SrBiFeNbO6 (space group R3) by PET-OMat-S (machine-learned potential) => volume 13.9 Å³/atom
Rb3CrH6 (space group Fm-3m) by N12 => Poisson's ratio (Hill average) 0.269, longitudinal speed of sound in a polycrystal 3.482 km/s, transverse speed of sound in a polycrystal 1.959 km/s, elastic Debye temperature 252.8 K
Li3NbS2Se2 (space group Cmm2), biaxial ε_∥ = +1.6%, (100) plane by HSE06 (remark: doubtful) => hole mass (harmonic mean over directions) 1.799 m_e
NaBSe2 (space group I-42d) by PET-OMat-S (machine-learned potential) (remark: without LO-TO splitting) => top optical phonon 581 cm-1
Ag5PdSn2 (space group R3m) by PBEsol => volume 17.8 Å³/atom
MnNb2O6 (space group P4_2/mnm), constrained to the CuNb2O6 lattice by HSE06 => largest spin moment on one atom 4.348 μB
Hf3Rh5 (space group Pbam) by r²SCAN => density of states within about 0.4 eV of the Fermi level 0.440 states/eV per atom, shear modulus (Hill average) 70.97 GPa, Young's modulus (Hill average) 191.3 GPa, Poisson's ratio (Hill average) 0.347, longitudinal speed of sound in a polycrystal 4.739 km/s, transverse speed of sound in a polycrystal 2.291 km/s
BaCa2GaO4F (space group I4/mcm), biaxial ε_∥ = -1%, (001) plane by r²SCAN => energy relative to the unstrained cell 2.189 meV/atom, mean in-plane stress, positive in tension -2.244 GPa
YZnAl (space group P63/mmc), -3.6% biaxial strain in the (0001) plane by N12-SX (remark: doubtful: the average over energy may be far from the value at the Fermi level itself, and can even change the other way) => density of states within about 0.2 eV of the Fermi level 0.419 states/eV per atom
Sn2H2Cl4 (space group P21/c) by HSE06 => computed smallest direct gap 4.395 eV, hole mass (harmonic mean over directions) 1.895 m_e
C12H12CrO6 (space group R3), at 1 GPa by PET-OMAD-S+D3(BJ) (machine-learned potential) => lowest optical phonon at the zone centre (negative if imaginary) 76.85 cm⁻¹
MgLaIrGe2 (space group C2) by optPBE-vdW (remark: doubtful: it includes the strain energy of another functional's geometry) => energy of formation -0.65 eV/atom
Fe6AlSi (space group P-6m2) by PBEsol => density 7.244 g/cm³, mean distance to the nearest neighbour 2.466 Å, lattice constant a 5.023 Å, lattice constant c 4.093 Å, mean distance from the Al site to its 12 nearest neighbours 2.523 Å
Nb2TaVGe2 (space group Immm) by PBEsol => density of states within about 0.2 eV of the Fermi level 0.634 states/eV per atom, shear modulus (Hill average) 72.58 GPa, Young's modulus (Hill average) 193.6 GPa, Poisson's ratio (Hill average) 0.333, longitudinal speed of sound in a polycrystal 5.442 km/s, transverse speed of sound in a polycrystal 2.721 km/s
Tl2SrZn2S4 (space group C2/m) by PET-MAD-S 1.6 (machine-learned potential) => volume 25.9 Å³/atom
K2S5 (space group C2/m) by MACE-MPA-0 (machine-learned potential) => volume 26.6 Å³/atom; vs observed: K2S5 (P212121): volume = 26.66 Å³/atom (diffraction)
CH6BF4N3 (space group R3m), under an applied pressure of 2 GPa by r²SCAN => hole mass (harmonic mean over directions) 3.238 m_e
TaIr3Al2 (space group P6_3/mmc) by PBEsol => volume 14.8 Å³/atom
CdZn2S2Se (space group R3m) by vdW-DF-cx => elastic constant C33 114.8 GPa, elastic constant C44 17.45 GPa, Poisson's ratio (Hill average) 0.350, longitudinal speed of sound in a polycrystal 4.401 km/s, transverse speed of sound in a polycrystal 2.114 km/s, elastic Debye temperature 250.1 K
CoPt2Ni9 (space group P4/mmm), +1.6% uniaxial strain along [100] by PBEsol => net moment 0.68 μB/atom
Li2GeSe3 (space group Cm) by PBEsol => lowest optical phonon at the zone centre (negative if imaginary) 34.48 cm⁻¹
TiVO3 (space group Pm-3m) by PBEsol (remark: not the ground state) => lowest optical phonon at the zone centre (negative if imaginary) -182.6 cm⁻¹
MgBe3Se4 (space group P-43m), +3% biaxial strain parallel to (001), zero out-of-plane strain by TASK => computed band gap 4.15 eV
V6C3O (space group R3) by GFN1-xTB (tight binding) => volume 10.2 Å³/atom